DFT results

C20H15AuN2Sn (C2/c)
functional: r²SCAN+rVV10
C11: 14.9 GPa
C12: 11.4 GPa
C13: 12.7 GPa
C22: 20.2 GPa
C23: 8.9 GPa
C33: 50.2 GPa

RuAs4 (P-1)
functional: r²SCAN + SOC
VB spin splitting: 0.00 meV
valence-band spin-splitting coefficient α: 0.00 eV Å
energy separation of the spin-split conduction bands: 0.00 meV
spin-splitting strength α in the conduction band: 0.00 eV Å

Zr2CoCuZn (P21/m)
functional: r²SCAN
logarithmic derivative of the magnetic moment with respect to volume: 4.25
inverse volume compressibility: 114 GPa

Sc2FeRh (P4/mmm)
functional: r²SCAN
real part of the relative permittivity at 633 nm: 0.56
imaginary relative permittivity (2nk) at 633 nm: 14

dolomite CaMg(CO3)2 (R-3)
functional: GW (G0W0 from r²SCAN)
theoretical smallest direct gap: 9.66 eV
quasiparticle renormalization factor Z at the VBM: 0.81
CBM quasiparticle weight Z: 0.84

Ti3CuGa2 (P4/mmm)
functional: r²SCAN
mean atoms-in-molecules (AIM) basin volume for Ti: 11.6 Å^3
mean atoms-in-molecules (AIM) basin volume for Cu: 17.3 Å^3
mean atoms-in-molecules (AIM) basin volume for Ga: 19.0 Å^3

ScRu2Ga (P4/mmm)
functional: r²SCAN
L* value: 72
color coordinate a*: 1
CIELAB b* (+ yellow, − blue): 1
C* (CIELAB color): 1

Sc3Ru4Ga (P4/mmm)
functional: r²SCAN
density of states at the Fermi level: 0.89 per eV per atom

Y4RuIr3 (I4/mmm)
functional: r²SCAN
ρλ along the worst axis: 17.3 ×10⁻¹⁶ Ω m²

In2ZrF6 (P-3m1)
functional: r²SCAN
conduction-band density-of-states effective mass: 1.2 m₀
electron effective density of states (Nc) at room temperature: 3.2e+19 cm^-3
energy offset of the second conduction band from the first: 1.43 eV
effective mass of a hole (m*h): 0.35 m₀
hole DOS effective mass: 0.60 m₀
valence band effective density of states Nv at room temperature: 1.2e+19 cm^-3

Sr2Au4SnSb3 (P-4m2), recoil-free γ-ray resonance absorption by antimony-121
functional: r²SCAN+rVV10
average Mössbauer isomer shift (IS) referenced to InSb: 0.01 mm/s

C18H12Dy2O14 (P-1)
functional: r²SCAN+rVV10
atomic volume: 10.6 Å³ per atom
experimental value: volume 11.00 Å³/atom (293 K, diffraction)